Compound & Symmetry & Case & observed & Method & Remark & Calculated band gap [eV] \\
\hline
ZnBe4SeTe4 & Imm2 & - & - & HSE06 & - & 2.48 \\
ScInS2 & P63/mmc & +1% biaxial strain in the (10-10) plane, other dimensions held & - & HSE06 & - & 1.01 \\
Al2Ga2N3As & P3m1 & -3.6% uniaxial strain along [0001], other dimensions held & - & LDA & - & 0.00 \\
Al4CoPt2Ir & Cmmm, no. 65 & - & - & HSE06 & - & 0.00 \\
InTeCl & C2/m & - & - & GW (G₀W₀@HSE06) & doubtful: the cells may differ in a second way, such as a distortion that only some of them made, so their differences needn't come from the stated change & 2.70 \\
NiMoNb2 & Fm-3m, no. 225 & - & - & r2SCAN & - & 0.00 \\
Li4Tl2Al2Se3S5 & P1 & - & - & TASK & - & 2.54 \\
LaOBr & P4/nmm, no. 129 & - & optical gap = 5.35 eV (powder, diffuse reflectance edge) & LDA & - & 3.60 \\
scheelite-type CaMoO4 & I41/a & +4.5% shear strain between [110] and [001] & unstrained CaMoO4 (tetragonal scheelite, I41/a): band gap = 4.5 eV (single crystal, optical absorption) & ωB97X & - & 10.20 \\
C12Br8N4S2 & C2/m, no. 12 & - & - & SOGGA & - & 0.00 \\
PtNi2IrSc2 & C2/m, no. 12 & - & - & HSE12s & - & 0.00 \\
Al2GaB2P5 & R3m, no. 160 & on the lattice of GaAl2B2As5 & - & HSE06 & - & 1.57 \\
Ge2Si11C & Imm2, no. 44 & - & - & SCAN+rVV10 & doubtful: the gap is so narrow that the bands may be crossed or inverted & 0.02 \\
double perovskite RuLa2LiO6 & - & +2.4% biaxial strain in the (001) plane & - & PBEsol & - & 0.22 \\
Al2Nb & P6_422, no. 181 & - & - & HSE06 & - & 0.00 \\
BiInHg2Sr & C2/m, no. 12 & -1% biaxial strain in the (010) plane & - & r2SCAN & - & 0.00 \\
SrPbHf2O6 & Imm2 & +1.5% biaxial strain in the (100) plane & - & HSE06 & - & 4.74 \\
TiZrHfSe6 & P312, no. 149 & - & - & TASK & - & 0.66 \\
MnCrSb2O8 & Cmmm, no. 65 & +0.75% shear strain between [010] and [100] & - & HSE06 & - & 1.98 \\
Ga2Al4N3P3 & Cm & +2% biaxial strain in the (100) plane & - & HSEsol & - & 1.08 \\
WPbBa2O6 & C2/m, no. 12 & on the lattice of Ba2CaWO6 & - & WC & - & 1.25 \\
Li2O & Fm-3m & - & band gap = 8.0 eV (single crystal) & PBE0 & - & 7.39 \\
SnSi6CGe6 & Cm & - & - & HSE06 & - & 0.00 \\
NbTiO4 & I-4m2, no. 119 & - & - & TPSS & - & 0.00 \\